First-principles data

| Formula | Symmetry | System | Method | Result | experimental value |
|---|---|---|---|---|---|
| BiSbSe$_3$ | Cm, no. 8 | - | PBE+D3(BJ) | cell length a 14.64 Å; unit-cell edge length b 3.997 Å; c 9.148 Å; D$_{calc}$ 7.061 g/cc; nearest-neighbor distance averaged over all atoms 2.719 Å; angle between the a and c axes of the conventional cell 93.96 ° | - |
| ZrSSe | P6$_3$mc, no. 186 | - | r²SCAN+D3(BJ) | cell length a 3.628 Å; c 12.67 Å | - |
| fluorite-type strontium chloride | Fm$\bar{3}$m, no. 225 | Se at the Cl position (SeCl), 6.25% Se doping | r²SCAN | cell length a 7.026 Å; mean dopant-site bond length (CN = 4) 3.102 Å; relative variation of the volume per atom 1.382 % | - |
| hR3-calcium disilicide | - | Sb at the Si position (SbSi), doped with 3.12% antimony and biaxially strained by -1.2% in the (0001) plane | GGA-PBEsol | cell length a 3.764 Å; c 15.82 Å; mean dopant-site bond length (CN = 3) 2.586 Å; relative variation of the volume per atom 0.522 % | - |
| zinc aluminate spinel | - | - | GGA-PBEsol | cell length a 8.098 Å; D$_{calc}$ 4.587 g/cc; nearest-neighbor distance averaged over all atoms 1.922 Å; average distance between Zn and its 4 nearest neighbours 1.950 Å | a = 8.06 Å (spinel), density 4.58 g/cm³ (spinel) |
| LiBr (lithium bromide) | I4/mmm, no. 139 | Te at the Br position (TeBr), +2% biaxial strain in the (001) plane, 1/16 doping | GGA-PBE | cell length a 3.973 Å; c 5.486 Å; mean dopant-site bond length (CN = 6) 2.900 Å; relative variation of the volume per atom 1.059 % | - |
| GaIn$_3$P$_4$ | Amm2, no. 38 | Sn at the Ga position (SnGa), 1 out of 4 | GGA-PBEsol | cell length a 4.119 Å; unit-cell edge length b 8.219 Å; c 11.61 Å; mean dopant-site bond length (CN = 4) 2.609 Å; relative variation of the volume per atom 2.241 % | - |
| ZnHg$_2$Te$_3$ | P1, no. 1 | Bi at the Te position (BiTe) (site 3 of 6), 1 out of 12 | r²SCAN | cell length a 4.470 Å; unit-cell edge length b 7.928 Å; c 12.04 Å; mean dopant-site bond length (CN = 4) 2.753 Å; relative variation of the volume per atom 0.388 % | - |
| AlIn$_5$N$_6$ | R3, no. 146 | C at the N position (CN) (site 3 of 4), 1 out of 12 | GGA-PBE | cell length a 6.057 Å; c 17.18 Å; mean dopant-site bond length (CN = 4) 2.157 Å; relative variation of the volume per atom 0.921 % | - |
| WGeSi | Cm, no. 8 | - | r²SCAN | cell length a 7.986 Å; unit-cell edge length b 4.624 Å; c 12.23 Å; angle between the a and c axes of the conventional cell 109.0 ° | - |
| MoSSe | P$\bar{6}$m2, no. 187 | As at the Se position (AsSe) (site 2 of 2), 1 out of 12 | r²SCAN+D3(BJ) | cell length a 3.234 Å; c 25.20 Å; mean dopant-site bond length (CN = 3) 2.521 Å; relative variation of the volume per atom -0.475 % | - |
| AuSrSi$_3$ | I4mm, no. 107 | - | r²SCAN | cell length a 4.433 Å; c 9.889 Å | a = 4.409, c = 9.947 Å |
| willemite-II silicon nitride | - | C at the N position (CN), 1 out of 16 | GGA-PBEsol | cell length a 6.483 Å; mean dopant-site bond length (CN = 3) 1.823 Å; relative variation of the volume per atom 1.177 % | - |
| SnGeO$_4$ | I4$_1$md, no. 109 | - | GGA-PBE | cell length a 6.601 Å; c 6.141 Å; D$_{calc}$ 6.338 g/cc; nearest-neighbor distance averaged over all atoms 1.934 Å; minimum atomic pair distance r$_{min}$ 1.895 Å | - |
| sylvanite (AgAuTe$_4$) | - | - | GGA-PBEsol | cell length a 8.849 Å; unit-cell edge length b 4.366 Å; c 10.11 Å | b = 4.478 Å (X-ray structure refinement, on the paper's own axes) |
| GeO$_2$ (germanium dioxide) | C2/m, no. 12 | - | GGA-PBE | cell length a 11.33 Å; unit-cell edge length b 3.738 Å; c 6.644 Å; D$_{calc}$ 5.124 g/cc; nearest-neighbor distance averaged over all atoms 1.818 Å; angle between the a and c axes of the conventional cell 105.5 ° | GeO2 (amorphous): density 3.64 g/cm³ |
| Ge3SSeTe | - | sheet | rev-vdW-DF2 | cell length a 3.851 Å; out-of-plane distance between the outermost atoms 8.970 Å | - |
| MoWSe$_4$ | Pmmn, no. 59 | Bi at the Se position (BiSe) (next to 2 Mo and 1 W), 6.25% Bi doping | r²SCAN+D3(BJ) | cell length a 3.307 Å; unit-cell edge length b 13.29 Å; c 5.727 Å; mean dopant-site bond length (CN = 3) 2.858 Å; relative variation of the volume per atom 2.276 % | - |
| SnInAg | P3m1, no. 156 | - | GGA-PBEsol | cell length a 3.453 Å; c 6.571 Å; D$_{calc}$ 8.353 g/cc; nearest-neighbor distance averaged over all atoms 2.865 Å; minimum atomic pair distance r$_{min}$ 2.858 Å | - |
| Zn$_5$HgS$_3$Se$_3$ | P3m1, no. 156 | - | GGA-PBE | cell length a 4.013 Å; c 19.75 Å | - |
| Al$_2$PbS$_4$ | Cccm, no. 66 | - | GGA-PBEsol | cell length a 5.929 Å; unit-cell edge length b 10.28 Å; c 10.34 Å | - |
| Pd8PI | P-4 | Te substituting for P, 1 in 4 | GGA-PBE | cell length a 5.371 Å; c 5.856 Å; mean dopant-site bond length (CN = 8) 2.579 Å; relative variation of the volume per atom 1.911 % | - |
| TiNaO$_2$ | R3m, no. 160 | - | r²SCAN | cell length a 2.953 Å; c 16.80 Å | - |
| WHfO$_4$ | Cmmm, no. 65 | Sb at the W position (SbW), 12.5% Sb-doped, -1% (001) epitaxial strain ({001} in tetragonal indexing) | GGA-PBE | cell length a 6.759 Å; unit-cell edge length b 6.931 Å; c 3.136 Å; mean dopant-site bond length (CN = 6) 2.257 Å; relative variation of the volume per atom 1.040 % | - |
| SnCu$_4$N$_4$ | P$\bar{4}$3m, no. 215 | C at the N position (CN), 12.5% C doping | GGA-PBE | cell length a 4.812 Å; mean dopant-site bond length (CN = 5) 2.060 Å; relative variation of the volume per atom 0.234 % | - |
| In$_2$TlNaC$_2$ | P$\bar{6}$m2, no. 187 | Cd at the Tl position (CdTl), 1 out of 4 | GGA-PBEsol | cell length a 3.693 Å; c 10.01 Å; mean dopant-site bond length (CN = 18) 3.568 Å; relative variation of the volume per atom -0.241 % | - |
| MgSnAs2 | R3m | Ge substituting for As (next to 3 Mg and 1 Sn), 1 in 14 | GGA-PBEsol | cell length a 4.280 Å; c 20.91 Å; mean dopant-site bond length (CN = 4) 2.587 Å; relative variation of the volume per atom 0.462 % | - |
| alpha-quartz SiO2 | P3221 | - | GGA-PBE | cell length a 5.022 Å; c 5.511 Å; D$_{calc}$ 2.487 g/cc; nearest-neighbor distance averaged over all atoms 1.626 Å; minimum atomic pair distance r$_{min}$ 1.626 Å | a = 4.914, c = 5.406 Å (low quartz, 298 K, synthetic, containing Li and Al in solid solution), density 2.66 g/cm³ (quartz, amethyst variety) |
| ZrTiS3Se | P3m1 | Sb substituting for S (site 3 of 3), 1 in 12 | PBE+D3(BJ) | cell length a 3.534 Å; c 11.48 Å; mean dopant-site bond length (CN = 3) 2.796 Å; relative variation of the volume per atom 0.450 % | - |
| Cd$_3$MgO$_4$ | Amm2, no. 38 | - | r²SCAN | cell length a 3.513 Å; unit-cell edge length b 8.686 Å; c 8.319 Å | - |
| GaInAs$_2$ | P3m1, no. 156 | Al at the Ga position (AlGa), -1.5% biaxial strain in the (0001) plane, 1/9 doping | GGA-PBE | cell length a 4.147 Å; c 7.003 Å; mean dopant-site bond length (CN = 4) 2.507 Å; relative variation of the volume per atom -0.035 % | - |
| BaSrBi | Imm2 | - | GGA-PBEsol | cell length a 5.131 Å; unit-cell edge length b 5.180 Å; c 18.39 Å; D$_{calc}$ 5.896 g/cc; nearest-neighbor distance averaged over all atoms 3.478 Å; minimum atomic pair distance r$_{min}$ 3.438 Å | - |